DFT results

Calculations on orthorhombic In4GaSb4P [Imm2] with PET-OMAD-S (machine-learned potential) yield a ΔE_f of -0.08 eV per atom.
Calculations on a free-standing 2D crystal of monoclinic TaSnSe2S2 [Pm] (1-layer slab) with PET-MAD-S 1.6 (machine-learned potential) (remark: doubtful: it includes the strain energy of another functional's geometry) yield a ΔE_f of -0.72 eV per atom.
Calculations on a free-standing 2D crystal of monoclinic Hf3SSe5 [Cm] (1-layer slab) with rev-vdW-DF2 (remark: doubtful: it includes the strain energy of another functional's geometry) yield a ΔE_f of -1.39 eV per atom.
Calculations on TiCu2 [Cmcm] with PET-OMAD-S (machine-learned potential) yield a ΔE_f of -0.12 eV per atom.
Calculations on orthorhombic CeLaTe6 [Amm2] with PET-OMat-S (machine-learned potential) (remark: doubtful: it includes the strain energy of another functional's geometry) yield a ΔE_f of -1.01 eV per atom.
With revTPSS, we obtain for Cs3Mg3BrCl8 [Cm] (remark: doubtful: it includes the strain energy of another functional's geometry) a ΔE_f of -2.01 eV per atom.
With PET-MAD-S 1.6 (machine-learned potential), we obtain for trigonal Rb2ZrF6 [P-3m1] a ΔE_f of -3.71 eV per atom.
With DFT (PBEsol), we obtain for trigonal HfTh3Pd12 [P-3m1] a ΔE_f of -0.92 eV per atom.
Calculations on tetragonal LaOBiS2 with DFT-LDA yield a ΔE_f of -1.88 eV per atom.
With DFT (PBEsol), we obtain for monoclinic Li2Na5AgO4 [C2/m] (remark: doubtful: it includes the strain energy of another functional's geometry) a ΔE_f of -1.12 eV per atom.
Calculations on Ga4TeSe3 [Cm] with PBE+D3(BJ) yield a ΔE_f of -0.49 eV per atom.
Calculations on trigonal SnSiGe2 [P3m1] with DFT (PBEsol) yield a ΔE_f of 0.10 eV per atom.
With DFT-LDA, we obtain for a free-standing 2D crystal of monoclinic Ge4S2SeTe [Pm] (1-layer slab) a ΔE_f of -0.17 eV per atom.
Calculations on Sc2AlN3 [Immm] with DFT-LDA (remark: doubtful: it includes the strain energy of another functional's geometry) yield a ΔE_f of -2.04 eV per atom.
Calculations on monoclinic Cd3TeSe2 [Cm] with PET-MAD-S 1.6 (machine-learned potential) yield a ΔE_f of -0.69 eV per atom.
Calculations on rhombohedral InAlO3 [R3c] with PBE+D3 (remark: doubtful: it includes the strain energy of another functional's geometry) yield a ΔE_f of -2.28 eV per atom.
Calculations on monoclinic Sb4S3Se3 [P2_1/m] with PET-MAD-S 1.6+D3(BJ) (machine-learned potential) yield a ΔE_f of -0.33 eV per atom.
With SevenNet-0+D3(BJ) (machine-learned potential), we obtain for tetragonal Ba3In2O6 [I4/mmm] a ΔE_f of -2.29 eV per atom.
Calculations on tetragonal CaMnFeAs2 [I-4m2] with DFT-LDA (remark: doubtful: it includes the strain energy of another functional's geometry) yield a ΔE_f of -0.54 eV per atom.
With r2SCAN meta-GGA, we obtain for orthorhombic TaWSi4 [Cmmm] a ΔE_f of -0.34 eV per atom.
Calculations on orthorhombic SrHfRu2Ge2 [Pmn2_1] with DFT (PBE) yield a ΔE_f of -0.36 eV per atom.
Calculations on tetragonal CoRuCu2Al8 [I4/mmm] with DFT (PBE) (remark: doubtful: it includes the strain energy of another functional's geometry) yield a ΔE_f of -0.23 eV per atom.
With optB88-vdW, we obtain for In4GaSb5 [I-4m2] (remark: doubtful: it includes the strain energy of another functional's geometry) a ΔE_f of -0.08 eV per atom.
Calculations on monoclinic Mo2AsP3 [Cm] with DFT (PBEsol) yield a ΔE_f of -0.51 eV per atom.
Calculations on hexagonal Zr5AuSn3 [P6_3/mcm] with PET-OMat-S (machine-learned potential) yield a ΔE_f of -0.61 eV per atom.
With PBE+D3(BJ), we obtain for a free-standing 2D crystal of beta-GaSe (1-layer slab) a ΔE_f of -0.51 eV per atom.
Calculations on orthorhombic SnGe2SiO8 [Pmmm] with DFT (PBE) yield a ΔE_f of -1.77 eV per atom.
With PBE+D3(BJ), we obtain for CaBe2Ge2 [P4/nmm] (remark: doubtful: it includes the strain energy of another functional's geometry) a ΔE_f of -0.29 eV per atom.
Measurements on ZnS (F-43m) find a formation enthalpy of -206.1 kJ/mol, or -1.068 eV/atom. With DFT (PBEsol), we obtain for wurtzite ZnS [P63mc] (remark: doubtful: it includes the strain energy of another functional's geometry) a ΔE_f of -0.82 eV per atom.
Calculations on BaPtSi3 [I4mm] with r2SCAN meta-GGA (remark: doubtful: it includes the strain energy of another functional's geometry) yield a ΔE_f of -0.64 eV per atom.
Calculations on cubic NiRu3Al4 [Im-3m] with PET-OMat-S (machine-learned potential) yield a ΔE_f of -0.69 eV per atom.
Calculations on In4AlAs2Sb3 [R3m] with PET-OMat-S+D3(BJ) (machine-learned potential) yield a ΔE_f of -0.07 eV per atom.